Calculated properties

MoWSe$_2$Te$_2$ (space group P3m1, #156) / r2SCAN+rVV10 / mass density: 8.338 g cm⁻³ / mean nearest-neighbour (NN) spacing: 2.601 Å / lattice parameter a: 3.419 Å / c lattice constant: 13.63 Å / average of the 6 shortest interatomic distances from the Mo site: 2.627 Å
La$_5$YAu$_4$Ag$_2$ (space group I4mm, #107) / r²SCAN / mass density: 9.327 g cm⁻³ / mean nearest-neighbour (NN) spacing: 3.197 Å / lattice parameter a: 5.313 Å / c lattice constant: 22.54 Å / average of the 14 shortest interatomic distances from the Ag site: 3.475 Å
CaSe (calcium selenide) (space group P6$_3$/mmc, #194) / r²SCAN / mass density: 3.101 g cm⁻³ / mean nearest-neighbour (NN) spacing: 2.890 Å / mean Ca–neighbor distance (4 nearest neighbors): 2.902 Å [measured: CaSe (Fm-3m): density = 3.82 g/cm³]
In$_3$AlGa$_2$P$_6$ (space group C2/m, #12) / GGA-PBEsol / mass density: 5.268 g cm⁻³ / mean nearest-neighbour (NN) spacing: 2.582 Å / lattice parameter a: 6.453 Å / lattice constant b: 11.17 Å / c lattice constant: 6.455 Å / lattice angle β of the conventional cell: 109.3 deg
Hf2GaSb3 (space group P-4m2) / r²SCAN / mass density: 9.911 g cm⁻³ / mean nearest-neighbour (NN) spacing: 2.900 Å / lattice parameter a: 3.908 Å / c lattice constant: 8.686 Å / average of the 8 shortest interatomic distances from the Ga site: 2.875 Å [measured: a = 3.898, c = 8.627 Å (X-ray powder diffraction)]
Heusler TiRu2Al (space group Fm-3m) / r²SCAN / mass density: 8.297 g cm⁻³ / mean nearest-neighbour (NN) spacing: 2.621 Å / lattice parameter a: 6.053 Å / average of the 8 shortest interatomic distances from the Ti site: 2.621 Å
Hf$_3$TiC$_2$N$_2$ (space group P4/mmm, #123) / r²SCAN / mass density: 11.43 g cm⁻³ / mean nearest-neighbour (NN) spacing: 2.227 Å / lattice parameter a: 3.191 Å / c lattice constant: 9.066 Å / average of the 6 shortest interatomic distances from the Ti site: 2.249 Å
Rb$_2$HCl (space group P4/mmm, #123) / r²SCAN / mass density: 2.580 g cm⁻³ / mean nearest-neighbour (NN) spacing: 3.219 Å / mean Cl–neighbor distance (6 nearest neighbors): 3.219 Å / mean H–neighbor distance (6 nearest neighbors): 3.219 Å
NbV$_2$S$_6$ (space group R$\bar{3}$, #148) / rVV10 / mass density: 3.846 g cm⁻³ / mean nearest-neighbour (NN) spacing: 2.408 Å / lattice parameter a: 5.757 Å / c lattice constant: 17.47 Å / average of the 6 shortest interatomic distances from the Nb site: 2.471 Å
NaPSe$_2$ (space group R3m, #160) / r²SCAN / mass density: 4.048 g cm⁻³ / mean nearest-neighbour (NN) spacing: 2.715 Å / lattice parameter a: 3.781 Å / c lattice constant: 21.06 Å / average of the 6 shortest interatomic distances from the P site: 2.622 Å
Ir$_2$NiAgAl$_4$ (space group Cmmm, #65) / r²SCAN / mass density: 10.03 g cm⁻³ / mean nearest-neighbour (NN) spacing: 2.574 Å / lattice parameter a: 6.051 Å / lattice constant b: 12.34 Å / c lattice constant: 2.923 Å / average of the 8 shortest interatomic distances from the Ag site: 2.713 Å
Sr$_3$AsP (space group P3m1, #156) / GGA-PBEsol / mass density: 4.009 g cm⁻³ / mean nearest-neighbour (NN) spacing: 3.089 Å / mean P–neighbor distance (8 nearest neighbors): 3.205 Å / mean As–neighbor distance (8 nearest neighbors): 3.219 Å
AgCuTlInSe$_4$ (space group I$\bar{4}$, #82) / r²SCAN / mass density: 6.243 g cm⁻³ / mean nearest-neighbour (NN) spacing: 2.501 Å / lattice parameter a: 6.031 Å / c lattice constant: 11.80 Å / mean In–neighbor distance (4 nearest neighbors): 2.624 Å / mean Tl–neighbor distance (4 nearest neighbors): 2.718 Å
CsCaIrH$_6$ (space group F$\bar{4}$3m, #216) / r²SCAN / mass density: 4.750 g cm⁻³ / mean nearest-neighbour (NN) spacing: 1.940 Å / lattice parameter a: 8.037 Å / average of the 12 shortest interatomic distances from the Ca site: 2.861 Å
BaCaP$_2$As$_2$ (space group P$\bar{1}$, #2) / GGA-PBEsol / mass density: 4.519 g cm⁻³ / mean nearest-neighbour (NN) spacing: 2.586 Å / lattice parameter a: 6.019 Å / lattice constant b: 6.065 Å / c lattice constant: 8.918 Å / mean Ba–neighbor distance (12 nearest neighbors): 3.342 Å
Nb$_2$MoRu$_4$Rh (space group P4/mmm, #123) / GGA-PBEsol / mass density: 11.24 g cm⁻³ / mean nearest-neighbour (NN) spacing: 2.729 Å / lattice parameter a: 3.897 Å / c lattice constant: 7.674 Å / average of the 14 shortest interatomic distances from the Rh site: 2.891 Å
InGa (space group P2$_1$/m, #11) / GGA-PBEsol / mass density: 7.042 g cm⁻³ / mean nearest-neighbour (NN) spacing: 2.934 Å / lattice parameter a: 3.195 Å / lattice constant b: 4.097 Å / c lattice constant: 6.670 Å / lattice angle β of the conventional cell: 94.71 deg
Hf$_2$Mo$_2$CN$_3$ (space group P4/mmm, #123) / GGA-PBEsol / mass density: 11.65 g cm⁻³ / mean nearest-neighbour (NN) spacing: 2.195 Å / lattice parameter a: 4.390 Å / c lattice constant: 4.460 Å / average of the 6 shortest interatomic distances from the Mo site: 2.207 Å
BaSr2Pb3Se4S2 (space group C2) / HSE / mass density: 6.030 g cm⁻³ / mean nearest-neighbour (NN) spacing: 3.035 Å / lattice parameter a: 7.631 Å / lattice constant b: 13.21 Å / c lattice constant: 7.626 Å / lattice angle β of the conventional cell: 109.7 deg
BeCdZn$_2$Se$_4$ (space group R3m, #160) / r²SCAN / mass density: 5.180 g cm⁻³ / mean nearest-neighbour (NN) spacing: 2.395 Å / lattice parameter a: 3.986 Å / c lattice constant: 39.71 Å / average of the 4 shortest interatomic distances from the Se site: 2.460 Å
K$_2$Rb$_2$SeTe (space group R3m, #160) / r²SCAN / mass density: 2.814 g cm⁻³ / mean nearest-neighbour (NN) spacing: 3.451 Å / lattice parameter a: 5.752 Å / c lattice constant: 28.15 Å / mean Rb–neighbor distance (4 nearest neighbors): 3.523 Å / mean K–neighbor distance (4 nearest neighbors): 3.522 Å
FeIr$_4$Ge$_3$ (space group P4/mmm, #123) / GGA-PBEsol / mass density: 15.46 g cm⁻³ / mean nearest-neighbour (NN) spacing: 2.611 Å / lattice parameter a: 3.130 Å / c lattice constant: 11.43 Å / average of the 14 shortest interatomic distances from the Ir site: 2.808 Å
PbSnSSe (space group Pmm2, #25) / GGA-PBEsol / mass density: 6.834 g cm⁻³ / mean nearest-neighbour (NN) spacing: 2.861 Å / lattice parameter a: 4.183 Å / lattice constant b: 5.926 Å / c lattice constant: 4.284 Å / average of the 6 shortest interatomic distances from the Pb site: 2.986 Å
Ba$_2$AlTaO$_6$ (barium aluminum tantalate) (space group P4/mmm, #123) / GGA-PBEsol / mass density: 7.568 g cm⁻³ / mean nearest-neighbour (NN) spacing: 2.125 Å / lattice parameter a: 3.990 Å / c lattice constant: 7.975 Å / average of the 12 shortest interatomic distances from the Ba site: 2.826 Å